{"compound": "CoNi₂Cu₃Al₆", "space_group": "No. 6", "system": "+4.5% (001) biaxial strain", "method": "PBEsol", "maximum distance from Ni to its first-shell neighbors [Å]": 2.590, "(001) out-of-plane strain [%]": -3.838}
{"compound": "AgFeSnSe4", "space_group": "Imma", "method": "PBEsol", "volumetric mass density [g/cm3]": 6.457, "mean nearest-neighbor separation [Å]": 2.463, "unit cell dimension a [Å]": 7.349, "b lattice parameter [Å]": 7.722, "unit-cell parameter c [Å]": 10.85, "avg. NN distance at the Fe site (6 neighbors) [Å]": 2.411}
{"compound": "CuAu-ordered Ga₂PAs", "system": "-2% (001) biaxial strain", "method": "HSE06@PBE", "computed bandgap [eV]": 1.64, "experiment": "unstrained Ga2PAs (alloy, F-43m): band gap 2.0 eV (300 K)"}
{"compound": "In₆MoO₁₂", "space_group": "No. 148", "method": "PBEsol", "formation enthalpy [eV/atom]": -1.69}
{"compound": "B₆P₅As", "space_group": "No. 8", "system": "sheared by +1.12% between the [001] and [010] axes", "method": "HSE06", "computed lowest direct bandgap [eV]": 2.073}
{"compound": "Y₃Pd₂Ga₇", "space_group": "No. 166", "method": "PBEsol", "DOS within ~0.4 eV of E_F [states/eV per atom]": 0.439}
{"compound": "Cu₃AsSe₄", "space_group": "No. 42", "method": "TM", "DOS within ~0.4 eV of E_F [states/eV per atom]": 0.364}
{"compound": "BeNi₂Si", "space_group": "No. 123", "method": "vdW-DF2", "lowest optical-branch frequency at the BZ center (negative for an imaginary mode) [cm⁻¹]": 111.0}
{"compound": "Nb₆W", "space_group": "No. 12", "method": "GFN1-xTB (tight binding)", "volume [Å^3/atom]": 18.4}
{"compound": "Y₂ScMo₉", "space_group": "No. 166", "method": "PBEsol+DMFT", "maximum long-time d-shell magnetic moment in the paramagnetic phase [Bohr magnetons]": 0.114, "highest instantaneous on-site magnetic moment of the d electrons [Bohr magnetons]": 1.799, "quasiparticle mass renormalisation": 1.101}
{"compound": "Ir7Ni", "space_group": "Fm-3m", "method": "OFR2", "DOS within ~0.2 eV of E_F [states/eV per atom]": 0.989, "spin polarisation in the vicinity of the Fermi level [%]": -0.71, "maximum local spin moment [Bohr magnetons]": 0.968}
{"compound": "Nb5Te4", "space_group": "I4/m", "system": "+1% biaxial strain in the (001) plane, other dimensions held", "method": "PBEsol", "DOS within ~0.2 eV of E_F [states/eV per atom]": 0.592, "E_strain [meV atom⁻¹]": 2.651, "half-trace of the in-plane stress tensor (compression negative) [GPa]": 2.309}